Computed values

compound & space group & case & method & remark & result & experiment \\
\hline
Ga₂NP & R3m & external pressure of 6 GPa & BLYP & - & density of states N(E) averaged over approximately EF ± 0.2 eV 0.073 states/eV per atom & - \\
SrPbTi₂O₆ & P4/mmm & (001) biaxial strain, ε = -1.2% & RPBE & - & directional harmonic mean hole mass ⟨1/mh*⟩⁻¹ 1.465 m_e & - \\
2H-SiC & P63mc & - & WC & - & calculated minimum vertical band gap 3.882 eV & SiC (3C, F-43m): smallest direct gap = 6.0 eV (298 K) \\
InAs & - & (001) biaxial strain, ε = -2.4% & PBE & - & volume per atom 28.9 Å³/atom & unstrained InAs (F-43m): volume = 27.79 Å³/atom (diffraction) \\
Sn₂TeSe & Pmc2₁ & - & PET-OMAD-S (machine-learned potential) & doubtful: it includes the strain energy of another functional's geometry & E_form -0.34 eV atom⁻¹ & - \\
Na₂CoGeO₄ & Pmn2₁ & ε_biax = +2% in the (100) plane, all other strains zero & PBEsol & - & average nearest-neighbor distance 1.926 Å; shortest bond length from Ge to its first coordination sphere 1.772 Å; longest Ge–X distance (X = first-shell neighbor) 1.800 Å & - \\
spinel CoRh₂O₄ & - & (001) biaxial strain, ε = +1% & mBJ & - & calculated energy band gap 2.39 eV & - \\
BaCdAsF & P4/nmm & under uniaxial strain of +3% in the [001] direction, other dimensions fixed & PBEsol & without LO-TO splitting & highest-frequency Γ mode without LO–TO splitting 244 cm^-1 & - \\
Ti₃W₃C₅ & Cm & - & optB88-vdW & doubtful: it includes the strain energy of another functional's geometry & E_form -0.57 eV atom⁻¹ & - \\
SnGeSiN₄ & I2₁2₁2₁ & - & HSE06@PBE & - & calculated energy band gap 3.01 eV & - \\
HfS₂ & - & two-dimensional structure, uniaxial strain of +2% parallel to the shortest primitive vector, no Poisson relaxation & PBE & - & strain energy Es 3.702 meV atom⁻¹; uniaxial stress (tension positive) 1.514 N/m & - \\
TlSbTe2 & P4/mmm & - & PBEsol & - & volume per atom 28.7 Å³/atom & TlSbTe2 (R-3m): volume = 32.93 Å³/atom (diffraction) \\